Calculated properties

Within GGA-PBEsol, cotunnite HfO2 (Pnma) (-1.2% biaxial strain in the (001) plane) is found to have a calculated smallest direct gap of 3.257 eV. When unstrained HfO2 (monoclinic, P21/c) is measured, the smallest direct gap is 5.61 eV (powder, 300 K, diffuse reflectance).

Within GGA-PBEsol, HfZrCo4 (F-43m) is found to have a Poisson's ratio (Hill) of 0.292, a polycrystalline longitudinal sound velocity of 5.716 km/s, a transverse wave speed c_T in a polycrystalline solid of 3.096 km/s and an elastic Debye temperature θ_D of 437.2 K.

In2GaN3 (P3m1) was studied in GGA-PBEsol, where its formation energy from the elements equals -0.12 eV/atom.

CaCu2Se2 (P-3m1) was studied in GGA-PBEsol, where its volume equals 18.9 Å³/atom.

Within GGA-PBEsol, Tl2CdZnF6 (P4/mmm) (-1.2% (001) biaxial strain) is found to have a total energy per atom referenced to zero strain of 1.907 meV/atom and a mean in-plane normal stress in the tension-positive convention of -1.675 GPa.

Within GGA-PBEsol, TiNb3Cu2Al6 (R3m) is found to have a mean density of states in a window of roughly ±0.4 eV centred on E_F of 0.524 states/eV per atom, a Γ-point frequency of the computational cell's topmost phonon branch of 542.2 cm⁻¹ and an E_mix (ref. Nb2CuAl3 and Ti2CuAl3, both R-3m) of 3.214 meV/atom.

Ru2HfSi (P4/mmm) was studied in MS0, where its volume equals 14.4 Å³/atom.

HgZnSe2 (I-42d) (pressure: 4.5 GPa) was studied in GGA-PBEsol, where its lowest optical-branch frequency at the BZ center (negative for an imaginary mode) equals 18.35 cm⁻¹.